Calculated properties

| crystal | symmetry | case | theory | remark | result | measured |
|---|---|---|---|---|---|---|
| SnPtS₄ | I4₁md | on the lattice of TiPtS4 | DFT-r2SCAN | - | near-Fermi-level density of states (DOS, window half-width ≈ 0.4 eV) 0.376 states/eV per atom | - |
| PbSn₄ZnSe₆ | P2/m | - | DFT-r2SCAN | - | near-Fermi-level density of states (DOS, window half-width ≈ 0.4 eV) 0.070 states/eV per atom | - |
| ScFeAl₂ | Cmcm | spins alternating (001) planes | optPBE-vdW | - | near-Fermi-level density of states (DOS, window half-width ≈ 0.4 eV) 0.922 states/eV per atom; max. atomic spin moment ms 0.000 Bohr magnetons | - |
| Hf₄WS₄Se₆ | P3m1 | - | DFT (LDA) | doubtful: the average over energy may be far from the value at the Fermi level itself, and can even change the other way | near-Fermi-level density of states (DOS, window half-width ≈ 0.4 eV) 0.225 states/eV per atom | - |
| AlGaSnBi₂ | I4̄m2 | - | DFT-PBEsol | - | near-Fermi-level density of states (DOS, window half-width ≈ 0.4 eV) 0.497 states/eV per atom | - |
| ReW₃Se₇Te | P3m1 | - | SCAN | - | near-Fermi-level density of states (DOS, window half-width ≈ 0.4 eV) 0.186 states/eV per atom | - |
| Sr9Cd4Bi9 | Pbam | +1% biaxial strain in the (010) plane | MGGAC | - | near-Fermi-level density of states (DOS, window half-width ≈ 0.4 eV) 0.283 states/eV per atom | - |
| CrPd₈ | I4/mmm | spins ferromagnetic | PBEsol+SOC | - | near-Fermi-level density of states (DOS, window half-width ≈ 0.4 eV) 1.357 states/eV per atom; max. atomic spin moment ms 2.548 Bohr magnetons; magnitude of the largest atomic orbital magnetic moment 0.050 Bohr magnetons | - |
| HfCoGe | Pnma | +1.5% uniaxial strain along [010] | DFT-r2SCAN | - | near-Fermi-level density of states (DOS, window half-width ≈ 0.4 eV) 0.670 states/eV per atom; strain energy 2.133 meV/atom; uniaxial stress (+ tensile, − compressive) 2.942 GPa | - |
| Ti₂TaMoGe₂ | Pmc2₁ | - | vdW-DF-C09 | - | near-Fermi-level density of states (DOS, window half-width ≈ 0.4 eV) 0.401 states/eV per atom | - |
| iron monoaluminide | Pnma | - | rev-vdW-DF2 | - | near-Fermi-level density of states (DOS, window half-width ≈ 0.4 eV) 0.808 states/eV per atom; spin polarisation near the Fermi level -42.06 %; max. atomic spin moment ms 1.840 Bohr magnetons | FeAl (Pm-3m): ordered moment = 0 μB (for Fe) |
| Pu₃Cd | P4mm | - | rev-vdW-DF2 | - | near-Fermi-level density of states (DOS, window half-width ≈ 0.4 eV) 2.528 states/eV per atom; max. atomic spin moment ms 4.270 Bohr magnetons | - |
| TaMo₃Se₆Te₂ | P6̄m2 | - | r2SCAN+D3(BJ) | - | near-Fermi-level density of states (DOS, window half-width ≈ 0.4 eV) 0.261 states/eV per atom | - |
| ordered Hf₀.₅Ti₀.₅PdNiAl | Pmn2₁ | - | AM05 | - | near-Fermi-level density of states (DOS, window half-width ≈ 0.4 eV) 0.676 states/eV per atom | - |
| Hf₄CoP | P4/mcc | -0.75% uniaxial strain along [001] | optB88-vdW | - | near-Fermi-level density of states (DOS, window half-width ≈ 0.4 eV) 0.870 states/eV per atom | - |
| Ti₃TaMn₄ | Pmmm | - | DFT-PBEsol | - | near-Fermi-level density of states (DOS, window half-width ≈ 0.4 eV) 1.054 states/eV per atom | - |
| Ba₂CoPtN | P4/mmm | at 2 GPa | DFT-PBEsol | - | near-Fermi-level density of states (DOS, window half-width ≈ 0.4 eV) 0.435 states/eV per atom; max. atomic spin moment ms 0.757 Bohr magnetons | - |
| Os₂Au₅Si | Pbam | on the lattice of Fe2Au5Si | optB86b-vdW | - | near-Fermi-level density of states (DOS, window half-width ≈ 0.4 eV) 0.652 states/eV per atom | - |
| Mo₂ZrSnS₈ | P2/m | - | rev-vdW-DF2 | - | near-Fermi-level density of states (DOS, window half-width ≈ 0.4 eV) 0.477 states/eV per atom | - |
| Ni₅AgCu₄Al₂ | Cm | - | DFT-PBEsol | - | near-Fermi-level density of states (DOS, window half-width ≈ 0.4 eV) 0.528 states/eV per atom | - |
| ordered Hf₀.₅Zr₀.₅Cr₃N₄ | Fmmm | - | OFR2 | not the ground state | near-Fermi-level density of states (DOS, window half-width ≈ 0.4 eV) 0.252 states/eV per atom; spin polarisation near the Fermi level 9.58 %; max. atomic spin moment ms 2.753 Bohr magnetons | - |
| Ti₂CrIr₂CuGa₂ | P4̄m2 | P-4m2 order with 33% unlike pairs | DFT-PBEsol | - | near-Fermi-level density of states (DOS, window half-width ≈ 0.4 eV) 0.740 states/eV per atom; energy relative to the P4̄m2 ordering with 100% unlike pairs 119.6 meV/atom | - |
| Ru₂CoNiAl₄ | I4̄m2 | - | SCAN | - | near-Fermi-level density of states (DOS, window half-width ≈ 0.4 eV) 0.413 states/eV per atom | - |
| Ag₃AuIn₈ | I4/m | - | r2SCAN+SOC | doubtful | near-Fermi-level density of states (DOS, window half-width ≈ 0.4 eV) 0.343 states/eV per atom | - |